crystal; space group; theory; result; experiment
triclinic C10H24AlN3; P-1; r2SCAN+rVV10; "effective mass of electrons at an angle of 19° to [011] 0.89 m₀; effective mass of electrons at an angle of 15° to [110] 1.7 m₀; effective mass of electrons at an angle of 16° to [101] 4.9 m₀"; -
trigonal P (phosphorus); P-3m1; r2SCAN+rVV10; "effective mass of electrons in the (001) plane 0.22 m₀; electron mass parallel to the c-axis 0.68 m₀"; "P (black phosphorus, Cmce): electron mass = 0.291 m_e (single crystal, cyclotron mass, field perpendicular to ac plane, 1.3-3.2 meV, cyclotron resonance); P (orthorhombic black phosphorus, Cmce): electron mass = 0.047 m_e (single crystal, along c, time-resolved ARPES)"
KZnGaBr4; P21/m; r2SCAN+rVV10; "effective mass of electrons at an angle of 11° to [10−1] 0.64 m₀; effective electron mass in the b direction 0.70 m₀; conduction-band effective mass 20° off the bc-plane normal 1.3 m₀"; -
monoclinic CdCa2TeO6; P2_1/c; r²SCAN; "effective electron mass in the b direction 0.41 m₀; effective mass of electrons at an angle of 27° to [101] 0.45 m₀; effective mass of electrons at an angle of 9° to [10−1] 0.48 m₀"; -
hexagonal Th2N2Se; P6_3/mmc; r²SCAN; "effective mass of electrons in the (001) plane 0.58 m₀; electron mass parallel to the c-axis 0.71 m₀"; -
tetragonal Mo2YLaO8; I-4; r2SCAN+U; "effective mass of electrons in the (001) plane 6.3 m₀; electron mass parallel to the c-axis 9.3 m₀"; -
CsTlGeBr4; I4mm; r2SCAN+rVV10; "effective mass of electrons in the (001) plane 0.17 m₀; electron mass parallel to the c-axis 10 m₀"; -
ZrNF; P21/c; r²SCAN; "electron mass parallel to the c-axis 0.47 m₀; effective electron mass in the b direction 1.3 m₀; conduction-band effective mass along the bc-plane normal 17 m₀"; -
orthorhombic SiSb2; Pbam; r2SCAN+rVV10; "electron mass parallel to the c-axis 0.35 m₀; electron m* (∥ a) 0.39 m₀; effective electron mass in the b direction 0.43 m₀"; -
monoclinic PtZnF5; C2/c; r²SCAN; conduction-band effective mass along the [101] axis 0.31 m₀; -
orthorhombic La2Si4CN6; Pnma; r²SCAN; "effective electron mass in the b direction 0.74 m₀; electron m* (∥ a) 1.7 m₀; electron mass parallel to the c-axis 4.5 m₀"; -
monoclinic RuS3O9; Cc; r²SCAN; "conduction-band effective mass 5° off the bc-plane normal 1.2 m₀; effective electron mass in the b direction 42 m₀"; -